1. Ga$_6$N$_5$P in P3m1, #156, Ge$_{\mathrm{N}}$ center (site 2 of 5), 1/15 substitution: r²SCAN lattice parameter a 3.322 Å, cell parameter along the c axis 16.57 Å, doped-site bond distance d$_{avg}$, averaged over the 4 nearest neighbours 2.274 Å, atomic volume change ΔΩ/Ω$_0$ 4.038 %
2. ordered Al$_{0.25}$In$_{1.75}$O$_3$ in P1, #1: MACE-MPA-0+D3(BJ) (machine-learned potential) Hill shear modulus 71.92 GPa, E$_{VRH}$ 188.8 GPa, frequency of the highest optical mode at Γ in the computed cell 616.8 1/cm, energy of mixing ΔE$_{mix}$ (reference states: In$_2$O$_3$ and Al$_2$O$_3$, both in space group Pbcn) 28.54 meV atom⁻¹, ν (Hill average) 0.313, longitudinal wave speed c$_L$ in a polycrystal 6.101 km s⁻¹
3. MoRu in P-6m2, (11-20) surface, 6.9 Å film: PBE DOS within ~0.2 eV of E$_F$ 1.263 states/eV per atom
4. LaLuRh6B4 in P6/mmm: r²SCAN cell volume per atom 13.3 Å³ per atom
5. tetragonal strontium hafnium oxide in I4/mcm, #140, (100) surface plane, 5.7 Å thick film: r²SCAN calculated E$_{gap}$ 4.24 eV [experiment: bulk SrHfO3 (cubic perovskite, Pm-3m): band gap = 6.1 eV]
6. ordered W$_{0.25}$Mo$_{0.75}$ in R$\bar{3}$m, #166, (0001) surface plane, 3.6 Å thick film: PBE (remark: doubtful: it includes the strain energy of another functional's geometry) surface energy per unit area 3.13 J m⁻²
7. Sn$_2$SiGe$_7$C$_{10}$ in C2, #5: r²SCAN calculated E$_{gap}$ 1.67 eV
8. TiTaMoSi$_6$ in P2, #3: PBEsol DOS within ~0.4 eV of E$_F$ 0.325 states/eV per atom
9. PbSi$_4$C$_5$ in I$\bar{4}$, #82, Va$_{\mathrm{C}}^{×}$ center (4-fold site), supercell size: 30 atoms, reference: pure elements: r²SCAN (remark: doubtful: it includes the strain energy of another functional's geometry) defect formation enthalpy ΔH$_f$ 5.11 eV
10. CdI2-type nickel(IV) oxide: r²SCAN average electron effective mass 0.81 m₀
11. cadmium(II) chloride in R$\bar{3}$m, #166, Va$_{\mathrm{Cd}}^{×}$ center, 48-atom host supercell, Cd-rich regime: LDA (remark: doubtful: it includes the strain energy of another functional's geometry) defect formation enthalpy ΔH$_f$ 5.74 eV
12. manganese thiophosphate in C2/m, #12, Va$_{\mathrm{Mn}}^{×}$ center, 30-atom simulation cell: HSE06 calculated widest gap in the density of states around E$_F$ 1.823 eV, calculated HOMO-LUMO gap 0.000 eV, total magnetization of the cell 3 μB, highest spin moment of any atom 4.397 μB [experiment: undoped MnPS3 (C2/m): band gap = 3.0 eV]